Compound & Space group & System & Method & Remark & Result & observed \\
\hline
Cd2PCl & P3m1 & sheet, 1 layer & PBE+D3(BJ) & doubtful & work function φ 4.52 eV & - \\
rhombohedral TaNbCN & R3m & - & LDA & - & lattice constant a 3.111 Å; lattice parameter c 15.29 Å & - \\
monoclinic TaMo$_2$Cu$_2$Al$_6$ & Cm & neutral aluminum-site vacancy (next to 6 Al, 2 Cu, 3 Mo and 1 Ta), periodic cell with 33 atoms & AM05 & - & DOS within ~0.4 eV of E$_F$ 0.509 states/eV per atom & - \\
rhombohedral Sc$_2$InAlN$_4$ & R$\bar{3}$m & neutral aluminum-site vacancy, periodic cell with 32 atoms & GGA-PBEsol & doubtful: the moment doesn't fit the electron count, so bands are partly filled on this k-mesh & total spin moment m$_s$ of the cell 1.335 μ_B; largest atomic spin magnetic moment 0.116 μ_B & - \\
monoclinic ZrCl$_4$ (zirconium tetrachloride) & P2/c & - & LDA & - & formation enthalpy -2.18 eV per atom & formation enthalpy -230 kcal/mol, or -1.99 eV/atom (298 K) \\
MgGa3 & P63/mmc & Cd substituting for Mg, 1 in 6 & r²SCAN & doubtful & mean distance between the dopant and its 12 nearest neighbours 2.993 Å & - \\
fcc lead (001) surface & - & 12.3 Å thick film & PW91 & - & work function φ 3.78 eV & Pb (Fm-3m): work function 4 eV (value at 0 K) \\
monoclinic Hf$_2$ZrSSe$_5$ & Cm & - & PET-OMAD-S+D3(BJ) (machine-learned potential) & - & V/N 22.2 Å³/atom & - \\
MgGa2GeN4 & I-4 & neutral Ge vacancy, 40-atom cell & HSE06@PBE & doubtful & calculated maximum gap around the Fermi energy 1.445 eV & - \\
monoclinic CSi$_3$ & Pm & indium dopant on a silicon site (site 9 of 9), site fraction 1/18 & optB86b-vdW & doubtful: it includes the strain energy of another functional's geometry & energy of substitution 0.50 eV & - \\
orthorhombic Pb$_2$ZrTiO$_6$ (PZT 50/50) & Amm2 & (010) slab, 8.0 Å thick film & LDA & - & conduction band minimum below the vacuum level 3.04 eV & - \\
TaNb2P3 & P-6m2 & (11-20) surface, 6.7 Å film & GGA-PBE & - & DOS within ~0.2 eV of E$_F$ 0.644 states/eV per atom & - \\
monoclinic InTe (indium monotelluride) & C2/m & (010) slab, 4.4 Å thick film & HSE06 & - & calculated minimum direct energy gap 1.493 eV & bulk InTe (I4/mcm): band gap 0.22 eV (polycrystal, optical absorption) \\
2H-tin disulfide & P$\bar{3}$m1 & neutral interstitial sulfur, +1% biaxial (0001) strain, 27-atom supercell, Sn-rich conditions & PBE+D3(BJ) & - & formation enthalpy 2.18 eV & - \\
TaNbO5 & Pmc21 & - & r2SCAN+rVV10 & doubtful: it includes the strain energy of another functional's geometry & excess enthalpy over a mechanical mixture of Pbam Ta$_2$O$_5$ and Pbam Nb$_2$O$_5$ 1.586 meV atom⁻¹ & - \\
hexagonal sodium phosphide (0001) surface & P6$_3$/mmc & 13.2 Å thick film & LDA & - & ionisation energy 2.44 eV & - \\